[r2SCAN] GaMo3O6 (C2/m, No. 12): maximum local magnetic moment = 1.05 Bohr magnetons, μ0M = 0.00 T, unsigned degree of spin polarisation at EF = 0.00 %, energy by which FM order is favored over the best competing order = -13 meV per magnetic atom
[r2SCAN] Ti6Mn6Co3Ga2Si (P-3m1, No. 164): maximum local magnetic moment = 2.49 Bohr magnetons, μ0M = 0.24 T, unsigned degree of spin polarisation at EF = 1 %
[r2SCAN+U] NiZr2O5 (Cmmm): maximum local magnetic moment = 1.65 Bohr magnetons, μ0M = 0.00 T, energy by which FM order is favored over the best competing order = -103 meV per magnetic atom
[r2SCAN] TiMo2In (P4/nmm) (remark: the magnetic order is undecided): maximum local magnetic moment = 0.08 Bohr magnetons, μ0M = 0.00 T, unsigned degree of spin polarisation at EF = 0.00 %, energy by which FM order is favored over the best competing order = 0.0 meV per magnetic atom
[r2SCAN] Th2FeRuC2H2 (Pmmm, No. 47): maximum local magnetic moment = 2.34 Bohr magnetons, μ0M = 0.00 T, unsigned degree of spin polarisation at EF = 0.00 %, energy by which FM order is favored over the best competing order = -352 meV per magnetic atom
[r2SCAN] CoPdSn (P4/nmm, No. 129): maximum local magnetic moment = 1.79 Bohr magnetons, μ0M = 0.00 T, unsigned degree of spin polarisation at EF = 0.00 %, energy by which FM order is favored over the best competing order = -14 meV per magnetic atom
[r2SCAN] troilite (FeS) (P-62c) (remark: the magnetic order is undecided): maximum local magnetic moment = 3.19 Bohr magnetons, μ0M = 0.00 T, energy by which FM order is favored over the best competing order = -273 meV per magnetic atom; vs experiment: ordered moment 3.21 μB (for Fe)
[r2SCAN] orthorhombic CoTe2 (Pnnm, No. 58): maximum local magnetic moment = 1.17 Bohr magnetons, μ0M = 0.17 T, unsigned degree of spin polarisation at EF = 100 %, energy by which FM order is favored over the best competing order = 86 meV per magnetic atom